Calculated properties

AM05 predicts that diiridium trisulfide (Pbcn, no. 60) has a theoretical band-gap energy of 0.80 eV.
BEEF-vdW predicts that cubic dilithium sulfide has a unit-cell edge length a of 5.707 angstrom. As measured, Li2S (Fm-3m) has a = 5.72 Å (cF12).
PBE+D3 predicts that gray As (R-3m) has a volume of 20.9 Å^3/atom. Measurements on As (R-3m) find a volume of 21.33 Å³/atom (78 K, diffraction).
r²SCAN gives BaO11V6 (P63/mmc, no. 194) a volume of 10.7 Å^3/atom.